DFT results

Ba2VSe4 in P21/m by DFT (r2SCAN) => formation energy -1.74 eV/atom
LiAgAl2Sn2Se8 in Imm2 by DFT (PBEsol) => formation energy -0.61 eV/atom
MgCd2Zn3S6 in P31m, No. 157 by hybrid DFT (HSE06) => formation energy -0.95 eV/atom
ZrV4IrGa2 in I4/mmm, No. 139 by DFT (PBEsol) => formation energy -0.18 eV/atom
ScTi2Ga4 in I4/mmm, No. 139 by DFT (LDA) (remark: doubtful: it includes the strain energy of another functional's geometry) => formation energy -0.59 eV/atom
In6As5P in P31m, No. 157 by r2SCAN+D3(BJ) (remark: doubtful: it includes the strain energy of another functional's geometry) => formation energy -0.36 eV/atom
Ti6N2O in P-31m by DFT (r2SCAN) => formation energy -1.63 eV/atom
Pt3Ag2 in R-3m, No. 166 by TM (remark: doubtful: it includes the strain energy of another functional's geometry) => formation energy -0.02 eV/atom
LaRhSb2 in P4/nmm, No. 129 by DFT (PBEsol) => formation energy -0.86 eV/atom
BaCuZn2 in R-3m by DFT (r2SCAN) => formation energy -0.17 eV/atom
LaNi2SbN in Cmcm, No. 63 by DFT (r2SCAN) => formation energy -0.72 eV/atom
Ca2Pt2SiGe in P21, No. 4 by rev-vdW-DF2 (remark: doubtful: it includes the strain energy of another functional's geometry) => formation energy -0.91 eV/atom
Nb5B2P in I4/mcm by vdW-DF-cx (remark: doubtful: it includes the strain energy of another functional's geometry) => formation energy -0.81 eV/atom
Rh3Pt12Cu in P4/mmm, No. 123 by DFT (PBEsol) => formation energy -0.03 eV/atom
Ta2MoS5Se in Cm, No. 8 by rev-vdW-DF2 (remark: doubtful: it includes the strain energy of another functional's geometry) => formation energy -1.09 eV/atom
Ti3TaMn2 in P4/mmm, No. 123 by DFT (r2SCAN) => formation energy -0.04 eV/atom
Mn4FeNi3Ge4 in Imm2 by SevenNet-0 (machine-learned potential) => formation energy -0.22 eV/atom
HfTiTe4 in Imma, No. 74 by DFT (PBEsol) => formation energy -0.71 eV/atom
SrPbSi in Pnma by DFT (PBEsol) => formation energy -0.25 eV/atom
Fe4Co in Fmmm, No. 69 by BEEF-vdW (remark: doubtful: it includes the strain energy of another functional's geometry) => formation energy -0.02 eV/atom
BaNiPtP3 in P21/c by DFT (r2SCAN) (remark: doubtful: it includes the strain energy of another functional's geometry) => formation energy -0.89 eV/atom
germanium diselenide in Fdd2, No. 43 by WC (remark: doubtful: it includes the strain energy of another functional's geometry) => formation energy -0.18 eV/atom; vs experiment: GeSe2 (P21/c): formation enthalpy = -102 kJ/mol (by combustion calorimetry in fluorine)
Mg2Zn3Se5 in I-4m2 by PET-MAD-S 1.6 (machine-learned potential) => formation energy -1.10 eV/atom
HfZrTi2Te6 in Pm, No. 6 by DFT (r2SCAN) => formation energy -0.92 eV/atom
Mg2Y3Au2AgIn in Amm2, No. 38 by PET-OMat-S (machine-learned potential) (remark: doubtful: it relaxed to a cell whose proportions differ from the given one's by over 8%) => formation energy -0.62 eV/atom
VSn2S6 in R-3, No. 148 by BEEF-vdW => formation energy -0.51 eV/atom
MoWB in P4/mbm, No. 127 by hybrid DFT (HSE06) (remark: doubtful: it includes the strain energy of another functional's geometry) => formation energy -0.31 eV/atom
Ni2In3 in P-3m1, No. 164 by r2SCAN+rVV10 (remark: doubtful: it includes the strain energy of another functional's geometry) => formation energy -0.23 eV/atom; vs experiment: formation enthalpy = -104 kJ/mol (at 298 K)
V8Pt in I4/mmm, No. 139 by PET-OMat-S (machine-learned potential) => formation energy -0.20 eV/atom
Sr2Fe2OSe2F2 in I4/mmm, No. 139 by hybrid DFT (HSE06) (remark: doubtful: it includes the strain energy of another functional's geometry) => formation energy -2.36 eV/atom
Ti5NbZn6 in Immm, No. 71 by DFT (PBEsol) => formation energy -0.20 eV/atom
VNi5 in C2/m, No. 12 by MS1 (remark: doubtful: it includes the strain energy of another functional's geometry) => formation energy -0.13 eV/atom